Computed values

Compound & Space group & Method & Remark & Result & measured \\
\hline
yttrium copper phosphide (YCuP₂) & I4̄m2, tetragonal & SevenNet-0 (machine-learned potential) & - & C44 36.68 GPa; Poisson's ratio from the Hill-averaged bulk and shear moduli 0.319; longitudinal sound speed in the polycrystalline material 5.630 km s⁻¹; S-wave velocity of the polycrystalline material 2.904 km s⁻¹; Debye characteristic temperature from elastic data 370.0 K & - \\
NbPd₂Zn₃ intermetallic & P4mm, tetragonal & MACE-MPA-0 (machine-learned potential) & - & C44 71.43 GPa; Poisson's ratio from the Hill-averaged bulk and shear moduli 0.355; longitudinal sound speed in the polycrystalline material 4.317 km s⁻¹; S-wave velocity of the polycrystalline material 2.048 km s⁻¹; Debye characteristic temperature from elastic data 277.0 K & - \\
RbSbTe₂ & R3m, rhombohedral & PET-MAD-S 1.6 (machine-learned potential) & - & C44 15.97 GPa; Poisson's ratio from the Hill-averaged bulk and shear moduli 0.282; longitudinal sound speed in the polycrystalline material 2.894 km s⁻¹; S-wave velocity of the polycrystalline material 1.596 km s⁻¹; Debye characteristic temperature from elastic data 157.5 K & - \\
TaCu2Al & P4/mmm & PBEsol & - & C44 127.1 GPa; Poisson's ratio from the Hill-averaged bulk and shear moduli 0.315; longitudinal sound speed in the polycrystalline material 5.081 km s⁻¹; S-wave velocity of the polycrystalline material 2.641 km s⁻¹; Debye characteristic temperature from elastic data 368.6 K & - \\
MgTiRhGa intermetallic & F4̄3m, cubic & PBEsol & - & C44 101.8 GPa; Poisson's ratio from the Hill-averaged bulk and shear moduli 0.335 & - \\
Zr3Sc3Ru2Au4 & I4/mmm & MACE-MPA-0 (machine-learned potential) & - & C44 47.74 GPa; Poisson's ratio from the Hill-averaged bulk and shear moduli 0.346; longitudinal sound speed in the polycrystalline material 4.151 km s⁻¹; S-wave velocity of the polycrystalline material 2.014 km s⁻¹; Debye characteristic temperature from elastic data 252.2 K & - \\
strontium tin arsenide (SrSn₂As₂) & R3̄m, rhombohedral & PBEsol & - & C44 43.59 GPa; Poisson's ratio from the Hill-averaged bulk and shear moduli 0.229; longitudinal sound speed in the polycrystalline material 3.924 km s⁻¹; S-wave velocity of the polycrystalline material 2.325 km s⁻¹; Debye characteristic temperature from elastic data 255.0 K & - \\
Cd₂HgS₂Te & P3m1, trigonal & PET-OMat-S (machine-learned potential) & - & C44 11.92 GPa; Poisson's ratio from the Hill-averaged bulk and shear moduli 0.357; longitudinal sound speed in the polycrystalline material 3.286 km s⁻¹; S-wave velocity of the polycrystalline material 1.551 km s⁻¹; Debye characteristic temperature from elastic data 167.9 K & - \\
CsAgPo & P4/nmm & PET-MAD-S 1.6 (machine-learned potential) & - & C44 5.57 GPa; Poisson's ratio from the Hill-averaged bulk and shear moduli 0.311; longitudinal sound speed in the polycrystalline material 2.147 km s⁻¹; S-wave velocity of the polycrystalline material 1.125 km s⁻¹; Debye characteristic temperature from elastic data 111.4 K & - \\
SnSbAsO₆ & P312, trigonal & MACE-MPA-0 (machine-learned potential) & - & C44 27.78 GPa; Poisson's ratio from the Hill-averaged bulk and shear moduli 0.330; longitudinal sound speed in the polycrystalline material 5.450 km s⁻¹; S-wave velocity of the polycrystalline material 2.744 km s⁻¹; Debye characteristic temperature from elastic data 380.8 K & - \\
strontium silver phosphide (SrAg₂P₂) & I4/mmm, tetragonal & SevenNet-0 (machine-learned potential) & doubtful: the cell is unstable against strain in DFT & C44 13.31 GPa; Poisson's ratio from the Hill-averaged bulk and shear moduli 0.374; longitudinal sound speed in the polycrystalline material 3.846 km s⁻¹; S-wave velocity of the polycrystalline material 1.726 km s⁻¹; Debye characteristic temperature from elastic data 212.4 K & - \\
Mg₄SSe₂Te & P4̄m2, tetragonal & PET-OMAD-S (machine-learned potential) & - & C44 18.83 GPa; Poisson's ratio from the Hill-averaged bulk and shear moduli 0.368; longitudinal sound speed in the polycrystalline material 4.381 km s⁻¹; S-wave velocity of the polycrystalline material 2.002 km s⁻¹; Debye characteristic temperature from elastic data 224.5 K & - \\
magnesium zinc telluride (MgZn₄Te₅) & I4̄, tetragonal & PET-OMAD-S (machine-learned potential) & - & C44 27.57 GPa; Poisson's ratio from the Hill-averaged bulk and shear moduli 0.306; longitudinal sound speed in the polycrystalline material 3.707 km s⁻¹; S-wave velocity of the polycrystalline material 1.960 km s⁻¹; Debye characteristic temperature from elastic data 212.2 K & - \\
NaLi4NBr2 & R-3m & MACE-MPA-0 (machine-learned potential) & - & C44 24.25 GPa; Poisson's ratio from the Hill-averaged bulk and shear moduli 0.222; longitudinal sound speed in the polycrystalline material 4.958 km s⁻¹; S-wave velocity of the polycrystalline material 2.963 km s⁻¹; Debye characteristic temperature from elastic data 382.2 K & - \\
Mg₂IrAl₃ intermetallic & P6₃/mmc, hexagonal & PET-OMat-S (machine-learned potential) & - & C44 51.02 GPa; Poisson's ratio from the Hill-averaged bulk and shear moduli 0.304; longitudinal sound speed in the polycrystalline material 5.524 km s⁻¹; S-wave velocity of the polycrystalline material 2.929 km s⁻¹; Debye characteristic temperature from elastic data 379.7 K & - \\
cadmium mercury zinc sulfide (Cd₃HgZn₂S₆) & P3m1, trigonal & PET-OMat-S (machine-learned potential) & - & C44 18.77 GPa; Poisson's ratio from the Hill-averaged bulk and shear moduli 0.333; longitudinal sound speed in the polycrystalline material 4.140 km s⁻¹; S-wave velocity of the polycrystalline material 2.074 km s⁻¹; Debye characteristic temperature from elastic data 239.4 K & - \\
Cu₂STe & R3m, rhombohedral & PBEsol & - & C44 1.10 GPa & - \\
Pd₃MgCu₂ intermetallic & P3̄m1, trigonal & MACE-MPA-0 (machine-learned potential) & - & C44 46.97 GPa; Poisson's ratio from the Hill-averaged bulk and shear moduli 0.336; longitudinal sound speed in the polycrystalline material 4.535 km s⁻¹; S-wave velocity of the polycrystalline material 2.252 km s⁻¹; Debye characteristic temperature from elastic data 306.7 K & - \\
Ti₃Mo₄ intermetallic & R3m, rhombohedral & MACE-MPA-0 (machine-learned potential) & - & C44 71.22 GPa; Poisson's ratio from the Hill-averaged bulk and shear moduli 0.356; longitudinal sound speed in the polycrystalline material 5.777 km s⁻¹; S-wave velocity of the polycrystalline material 2.729 km s⁻¹; Debye characteristic temperature from elastic data 363.3 K & - \\
tetragonal lead titanate & - & r2SCAN & - & C44 57.26 GPa; S-wave velocity of the polycrystalline material 2.313 km s⁻¹; Debye characteristic temperature from elastic data 325.0 K & C44 69 GPa (tetragonal), Debye temperature 337 K (polycrystal, calorimetric, specific heat) \\
titanium platinum aluminum antimonide (Ti₂Pt₂AlSb) & I4̄2d, tetragonal & PET-OMat-S (machine-learned potential) & - & C44 70.50 GPa; Poisson's ratio from the Hill-averaged bulk and shear moduli 0.308; longitudinal sound speed in the polycrystalline material 4.854 km s⁻¹; S-wave velocity of the polycrystalline material 2.555 km s⁻¹; Debye characteristic temperature from elastic data 318.3 K & - \\
FeNbF6 & Fm-3m & PBEsol & - & C44 13.68 GPa; maximum site-projected spin moment 3.455 μ_B; Poisson's ratio from the Hill-averaged bulk and shear moduli 0.349; longitudinal sound speed in the polycrystalline material 6.029 km s⁻¹; S-wave velocity of the polycrystalline material 2.900 km s⁻¹; Debye characteristic temperature from elastic data 385.8 K & - \\
tin germanide (Sn₂Ge₃) & R3m, rhombohedral & PET-OMAD-S (machine-learned potential) & - & C44 22.23 GPa; Poisson's ratio from the Hill-averaged bulk and shear moduli 0.289; Vickers hardness predicted by an empirical model 3.827 GPa; longitudinal sound speed in the polycrystalline material 3.933 km s⁻¹; S-wave velocity of the polycrystalline material 2.143 km s⁻¹; Debye characteristic temperature from elastic data 236.1 K & - \\
In3GaAsSb3 & R3m & LDA & - & C44 22.71 GPa; Poisson's ratio from the Hill-averaged bulk and shear moduli 0.289; Vickers hardness predicted by an empirical model 3.758 GPa; longitudinal sound speed in the polycrystalline material 3.814 km s⁻¹; S-wave velocity of the polycrystalline material 2.076 km s⁻¹; Debye characteristic temperature from elastic data 220.2 K & - \\